With rev-vdW-DF2, we obtain for Tb4GaSbS9 (Aea2, No. 41) a volume of 21.8 Å³ per atom. Experiment gives it a volume of 21.94 Å³/atom (293 K, diffraction).

With MS2, we obtain for CsCl-type CsBr (Pm-3m, No. 221) a volume of 40.4 Å³ per atom.

With r²SCAN-L, we obtain for CuAlTe2 (I-42d) a volume of 27.4 Å³ per atom.

Calculations on infinite-layer LaNiO2 with vdW-DF-cx yield a volume of 12.8 Å³ per atom.

With B3LYP, we obtain for CsAg5Te3 (P42/mnm, No. 136) a volume of 31.8 Å³ per atom. Experimentally, CsAg5Te3 (P42/mnm) has a volume of 27.51 Å³/atom (diffraction).

With DFT-r2SCAN, we obtain for beta-LiAl (Fd-3m, No. 227) a volume of 15.9 Å³ per atom.

Calculations on D024 HfPd3 (P63/mmc) with vdW-DF-cx yield a volume of 15.5 Å³ per atom. Experimentally, it has a volume of 15.57 Å³/atom (diffraction).

With rVV10, we obtain for CsCl-type TmAu a volume of 22.9 Å³ per atom. In experiments on TmAu (Pm-3m), the volume is 21.73 Å³/atom (diffraction).

Calculations on NaInTe2 (I4/mcm, No. 140) with r²SCAN0 yield a volume of 31.5 Å³ per atom. In the lab, it shows a volume of 31.53 Å³/atom (diffraction).

With HSE06+D3, we obtain for Pb7Bi4Se13 (C2/m, No. 12) a volume of 27.8 Å³ per atom. When it is measured, the volume is 28.43 Å³/atom (100 K, diffraction).

With HSE06+D3, we obtain for pyrite-type MnS2 (remark: D3 may have made this false) a volume of 18.0 Å³ per atom. Experimentally, it has a volume of 18.76 Å³/atom (diffraction).

With B3LYP, we obtain for B35 FeGe a volume of 16.3 Å³ per atom. As measured, FeGe (P213) has a volume of 12.89 Å³/atom (diffraction).